Simulation summary

We ran r2SCAN on Er5Pd2Au (Cmcm, #63) (remark: 4f levels left out) and found that its calculated E_gap is 0.00 eV. We ran r2SCAN on W13InAs2 (P4/mmm, #123) and found that its calculated E_gap is 0.00 eV. We ran HSE06 on β-GaAlO3 and found that its calculated E_gap is 5.14 eV. In experiments on GaAlO3 (alloy, R-3c), the band gap is 6.45 eV (film, XPS energy-loss onset). When Sr5Te2S3 (P-3m1, #164) is calculated with HSE06, the calculated E_gap is 2.15 eV. We ran HSE06 on LiGe2SiP3 (Pmc2_1, #26) and found that its calculated E_gap is 1.73 eV. We ran an optimally tuned hybrid with spin-orbit coupling on Al4Sb2Te2Se (Cc, #9) and found that its calculated E_gap is 2.36 eV. We ran HSE06 on Cd9Te7Se2 (Cmc2_1, #36) and found that its calculated E_gap is 1.52 eV. We ran HSE06 on Y2MgPo4 (Pnma, #62) and found that its calculated E_gap is 1.59 eV. We ran HSE06 on CoAl3O6 (Pc, #7) and found that its calculated E_gap is 4.23 eV. We ran HSE06 on Na2BiSbSe4 (P2/m, #10) and found that its calculated E_gap is 1.33 eV. We ran r²SCAN+rVV10 on NaLu2CuSe4 (R3m) and found that its calculated E_gap is 1.46 eV. We ran HSE06 on TlAgMgCdSe4 (P-42c, #112) and found that its calculated E_gap is 0.84 eV. When Ba3H2Si2O6 (R-3m, #166) is calculated with HSE06, the calculated E_gap is 5.92 eV. We ran r²SCAN+rVV10 on ZrTaS (P4/nmm, #129) and found that its calculated E_gap is 0.00 eV. We ran HSE06 on Ca2PbZrO6 (R3, #146) and found that its calculated E_gap is 3.60 eV. When RaAg2SnS4 (Ama2, #40) is calculated with DD-r²SCANH with spin-orbit coupling, the calculated E_gap is 2.39 eV.